Calculated properties

| Formula | Symmetry | System | experiment | Method | Result |
|---|---|---|---|---|---|
| In3GaTe4 | P3m1 | - | - | r2SCAN+D3(BJ) | density 5.556 g/cm³; mean distance to the nearest neighbour 2.749 Å; lattice constant a 4.252 Å; lattice constant c 17.65 Å; mean distance from the Te site to its 3 nearest neighbours 2.805 Å |
| AlB₄P₃As₂ | #160 | - | - | hybrid DFT (HSE06) | theoretical band gap 0.96 eV |
| Cr₂Co₃ | #139 | - | - | SevenNet-l3i5 (machine-learned potential) | shear modulus (Hill average) 87.66 GPa; Young's modulus (Hill average) 237.4 GPa; elastic constant C11 370.1 GPa; elastic constant C12 164.3 GPa; elastic constant C13 260.4 GPa; elastic constant C33 379.0 GPa |
| Hf2Co6B | Fm-3m | -1.5% biaxial strain in the (001) plane | - | PBEsol+DMFT | largest lasting moment of a d shell in the paramagnet 0.247 μB; largest instantaneous moment of a d shell 1.414 μB; mass enhancement of the quasiparticles 1.519 |
| Ga₄Al₄P₅As₃ | #25 | under an applied pressure of 8 GPa | - | PBE0 | onset of strong absorption (10 per μm) 4.265 eV; reflectance at 589 nm 23.75 %; refractive index at 589 nm 2.901; extinction coefficient at 589 nm 0.000; refractive index at 193 nm 2.723 |
| Co₂C | #60 | at the lattice parameters of Co₂N | - | HSEsol | density of states within about 0.4 eV of the Fermi level 0.630 states/eV per atom |
| stannite Cu₂CdSnSe₄ | - | under uniaxial strain of -1% in the [100] direction | unstrained Cu2CdSnSe4 (I-42m): volume 24.26 Å³/atom (diffraction) | DFT (PBEsol) | volume 24.0 Å³ per atom |
| Y₄CGa₂ | #139 | - | - | DFT (PBEsol) | elastic constant C44 14.44 GPa; Poisson's ratio (Hill average) 0.313; longitudinal speed of sound in a polycrystal 4.641 km/s; transverse speed of sound in a polycrystal 2.419 km/s; elastic Debye temperature 282.1 K |